Computed values

| Compound | Space group | Case | Theory | Remark | Result | experiment |
|---|---|---|---|---|---|---|
| monoclinic Sr2MgB2O6 | C2/m | - | HSE06@PBE | - | calculated Eg 6.40 eV | optical gap 7.21 eV (single crystal, UV cut-off edge in transmission) |
| ZnCd2Hg3S3Te3 | Cm | (010) surface, 13.0 Å film | HSE06 | - | calculated minimum direct energy gap 1.319 eV | - |
| Ta2NbW3 | Pm | - | PBE | - | calculated Eg 0.00 eV | - |
| hexagonal RhB | - | - | PBEsol | - | density of states within about 0.4 eV of the Fermi energy 0.135 states/eV per atom | - |
| B4 MgSe | - | - | rVV10 | doubtful: it includes the strain energy of another functional's geometry | E_f -1.27 eV per atom | MgSe (phase not stated): formation enthalpy -65.2 kcal/mol (298 K) |
| trigonal Pt3Se4Te2 | P3m1 | substitutional bismuth on the tellurium site (Bi_Te) (site 1 of 2), 1/8 substitution | PBE+D3(BJ) | - | a 3.875 Å; c-axis lattice parameter 14.66 Å; mean distance between the dopant and its 3 nearest neighbours 2.747 Å; relative variation of the volume per atom 0.342 % | - |
| cubic MgZr3 (111) surface | Pm-3m | film 7.7 angstroms in thickness | PBE | doubtful: it includes the strain energy of another functional's geometry | surface formation energy 1.54 J/m^2 | - |
| orthorhombic Li3PS2Se2 | Fmm2 | - | PET-OMAD-S (machine-learned potential) | - | shear modulus (VRH average) 9.27 GPa; Hill-averaged Young's modulus 25.30 GPa | - |